Simulation summary

Task: estimate the DFT (PBEsol) result for the (001) surface of InCl (Cmcm) (11.2 Å film).
Answer: ionization potential 4.95 eV

Q: What does PBE+D3 give for a two-dimensional crystal of CdCl<sub>2</sub> (P-4m2) (thickness of 5 layers)?
A: The ionization potential is 7.79 eV.

In experiments on CuInSe2 (I-42d), the volume is 24.24 Å³/atom (diffraction).
Q: What does DFT-LDA give for CuAu-ordered CuInSe<sub>2</sub>?
A: The volume is 23.6 Å³ per atom.

Task: estimate the PET-OMAD-S (machine-learned potential) result for Ba<sub>3</sub>Ca<sub>2</sub>K<sub>2</sub>Sr (R3m).
Answer: energy of formation 0.10 eV per atom